DFT results

Compound & Space group & Case & Functional & Remark & Result & experiment \\
\hline
Mg$_2$C$_3$ (magnesium sesquicarbide) & Pnnm & +4.5% shear strain between [001] and [010] & HSE06 hybrid DFT & - & calculated smallest direct gap 3.525 eV & - \\
HfZrPb & P4/nmm & - & HSE06 hybrid DFT & - & volume 23 Å³/atom & - \\
Pb$_2$SeS$_3$ & Fmm2 & - & PET-MAD-S 1.6 (machine-learned potential) & - & formation energy -0.4 eV/atom & - \\
Ti$_2$C (dititanium carbide) & P-3m1 & - & GGA-PBEsol & - & density of states within about 0.4 eV of the Fermi level 0.851 states/eV per atom & - \\
ScVB4 & Immm & - & RPA@r2SCAN & - & formation energy -0.8 eV/atom & - \\
In$_2$Al$_2$PAs$_3$ & R3m & +3.38% shear strain between [1-100] and [11-20] & HISS & - & lowest optical phonon at the zone centre (negative if imaginary) 48.62 cm⁻¹ & - \\
RbLi2P & R-3m, no. 166 & - & GGA-PBEsol & - & formation energy -0.5 eV/atom & - \\
HfRuCuSi$_2$ & I-4m2 & +2.25% biaxial strain in the (001) plane, other dimensions held & r2SCAN meta-GGA & - & density of states within about 0.2 eV of the Fermi level 0.638 states/eV per atom; energy relative to the unstrained cell 17.18 meV/atom; mean in-plane stress, positive in tension 8.005 GPa & - \\
K$_2$CaH$_3$F & Immm & - & AK13 & doubtful & hole mass (harmonic mean over directions) 5.109 m_e & - \\
V3Ta2WC6 & P4mm & - & HSE06 hybrid DFT & - & density of states within about 0.4 eV of the Fermi level 0.340 states/eV per atom & - \\
YC (yttrium monocarbide) & Cmcm & on the lattice of YB & HSE06 hybrid DFT & - & density of states within about 0.2 eV of the Fermi level 0.427 states/eV per atom; mean Fermi velocity 5.200 10⁵ m/s & - \\
Cu$_6$TaVSe$_8$ & P-4m2 & - & r2SCAN meta-GGA & - & density 5.808 g/cm³; mean distance to the nearest neighbour 2.398 Å; lattice constant a 7.954 Å; lattice constant c 5.626 Å; mean distance from the Se site to its 4 nearest neighbours 2.416 Å & - \\
ZrAuAl2 & P4/mmm & - & GGA-PBEsol & - & volume 17 Å³/atom & - \\
CdSc$_3$Ag$_2$ & P4/mmm & - & OFR2 & - & volume 20 Å³/atom & - \\
Rb$_2$SnBrI$_3$ & Immm & on the lattice of Cs2SnBrI3 & r2SCAN meta-GGA & - & mean distance to the nearest neighbour 3.281 Å; mean distance from the Rb site to its 9 nearest neighbours 4.109 Å & - \\
Ti2Co & I4/mmm & - & r2SCAN meta-GGA & - & lattice constant a 3.004 Å; lattice constant c 9.605 Å; density 5.926 g/cm³; mean distance to the nearest neighbour 2.593 Å; shortest distance from Co to its first shell of neighbours 2.593 Å; longest distance from Co to its first shell of neighbours 2.593 Å & - \\
BaSrO$_2$ & Pbcm & 2 + 2 superlattice & r2SCAN meta-GGA & - & density 5.692 g/cm³; mean distance to the nearest neighbour 2.594 Å; lattice constant a 7.417 Å; lattice constant b 6.318 Å; lattice constant c 6.398 Å; mean distance from Ba to its 6 nearest neighbours 2.714 Å & - \\
LiCaIrH$_6$ & F-43m & - & HSE06 hybrid DFT & - & formation energy -0.6 eV/atom & - \\
NbAs (niobium arsenide) & I4$_1$md & -1.2% biaxial strain in the (100) plane & GGA-PBEsol & - & lowest optical phonon at the zone centre (negative if imaginary) 150.8 cm⁻¹ & - \\
CaAuAgGe2 & I-4m2 & - & BLYP & - & formation energy -0.4 eV/atom & - \\
Au$_2$Ag$_3$ & Immm & - & EAM (force field) & - & volume 17 Å³/atom & - \\
HfWSi2C4 & P3m1 & - & GGA-PBEsol & doubtful: the cell is unstable against strain in DFT & elastic constant C11 326.4 GPa; elastic constant C12 108.5 GPa; elastic constant C13 134.3 GPa; elastic constant C33 405.6 GPa; elastic constant C44 -18.97 GPa & - \\
Ca$_2$Os$_2$Si$_2$C & C2/m & - & r2SCAN+SOC & - & density of states within about 0.4 eV of the Fermi level 0.345 states/eV per atom & - \\
YAuSi & P-62m & - & DFT-LDA & - & volume 19 Å³/atom & YAuSi (P63mc): volume 20.03 Å³/atom (diffraction) \\